{"formula": "trigonal ordered In0.5Sc0.5N", "sg": "P3m1", "xc": "SevenNet-l3i5 (machine-learned potential)", "mean atomic volume [Å^3/atom]": 15.0}
{"formula": "hexagonal thallium bismuth sulfide", "sg": "P6_3/mmc", "xc": "DFT (PBEsol)", "mean atomic volume [Å^3/atom]": 26.1, "lab value": "TlBiS2 (R-3m): volume 26.59 Å³/atom (295 K, diffraction)"}
{"formula": "monoclinic ordered MoS1.5Se0.25Te0.25", "sg": "Pm", "case": "external pressure of 4 GPa", "xc": "GFN1-xTB (tight binding)", "mean atomic volume [Å^3/atom]": 17.3}
{"formula": "cubic SnNiPdCu", "sg": "F-43m", "xc": "PW91", "mean atomic volume [Å^3/atom]": 14.9}
{"formula": "rhombohedral CuW", "sg": "R-3m", "xc": "DFT (PBEsol)", "mean atomic volume [Å^3/atom]": 14.0}
{"formula": "Cd2SSe", "sg": "P4/mmm", "case": "-1.6% uniaxial strain along [001]", "xc": "MACE-MPA-0 (machine-learned potential)", "mean atomic volume [Å^3/atom]": 22.2}
{"formula": "orthorhombic GaYTe2H2", "sg": "Pmm2", "xc": "PET-MAD-S 1.6 (machine-learned potential)", "mean atomic volume [Å^3/atom]": 20.4}
{"formula": "trigonal ordered W0.5Mo0.5Al5", "sg": "P312", "case": "+1% [1-100] uniaxial strain", "xc": "PET-MAD-S 1.6 (machine-learned potential)", "mean atomic volume [Å^3/atom]": 15.1}
{"formula": "Li2TaSbO6", "sg": "R3", "case": "at 12 GPa", "xc": "DFT (PBE)", "mean atomic volume [Å^3/atom]": 9.9}
{"formula": "tetragonal In3AsSb2", "sg": "I-4m2", "case": "(100) plane strained biaxially by +1.5%", "xc": "MACE-MPA-0 (machine-learned potential)", "mean atomic volume [Å^3/atom]": 34.6}
{"formula": "tetragonal Ga2InN3", "sg": "I-4m2", "xc": "CHGNet 0.3.0 (machine-learned potential)", "mean atomic volume [Å^3/atom]": 13.0}
{"formula": "hexagonal ordered W0.5Mo0.5SSe", "sg": "P-6m2", "xc": "r2SCAN+D3(BJ)-ATM", "mean atomic volume [Å^3/atom]": 19.4}
{"formula": "tetragonal MnBaSb2", "sg": "I4/mmm", "xc": "PET-OMat-S (machine-learned potential)", "remark": "not the ground state", "mean atomic volume [Å^3/atom]": 30.5, "lab value": "volume 31.22 Å³/atom (diffraction)"}
{"formula": "monoclinic Pt3CoFe3", "sg": "Cm", "xc": "PET-OMat-S (machine-learned potential)", "mean atomic volume [Å^3/atom]": 13.6}
{"formula": "cubic ordered Mg0.75Zn0.25O", "sg": "Pm-3m", "case": "external pressure of 5 GPa", "xc": "PBE+D4", "mean atomic volume [Å^3/atom]": 9.5}
{"formula": "orthorhombic Rh2ReYSi2", "sg": "Cmmm", "xc": "optB88-vdW", "mean atomic volume [Å^3/atom]": 16.6}